First-principles data

rhombohedral germanium telluride | GW (G0W0@PBE) (remark: doubtful: the k-points may have missed a band edge, or a crossing of bands) | calculated electronic band gap: 0.5 eV [measured: optical gap = 0.5 eV]
monoclinic Ge4S2SeTe(010) slab [Cm], 7.9 Å thick | GGA-PBEsol | IP: 4.8 eV
trigonal TiO2 (titanium dioxide) [P3121], phosphorus atom occupying an oxygen lattice site, 1/18 substitution | GGA-PBEsol | calculated largest energy gap near the Fermi level: 0.819 eV | calculated E_gap (HOMO-LUMO): 0.628 eV [measured: undoped TiO2 (anatase, I41/amd): band gap = 3.2 eV]
WAlN2 [P3m1] | PET-OMat-S (machine-learned potential) | ΔHf: -0.7 eV per atom
trigonal In2NAs(11-20) slab [P3m1], 7.7 Å thick | revPBE (remark: doubtful: it includes the strain energy of another functional's geometry) | surface energy: 0.1 J m⁻²
triclinic AlInGaSb3 [P1] | WC (remark: doubtful: it includes the strain energy of another functional's geometry) | ΔHf: -0.1 eV per atom
tetragonal BaZrO3 (barium zirconate) [I4/mcm] | PBE0 | calculated largest energy gap near the Fermi level: 5.463 eV | calculated E_gap (HOMO-LUMO): 5.463 eV [measured: BaZrO3 (cubic perovskite, Pm-3m): band gap = 4.8 eV (powder, UV-visible spectroscopy)]
rhombohedral Al2AsSb [R3m], selenium atom occupying an antimony lattice site, 1/7 substitution | GGA-PBEsol | calculated largest energy gap near the Fermi level: 0.763 eV | calculated E_gap (HOMO-LUMO): 0.000 eV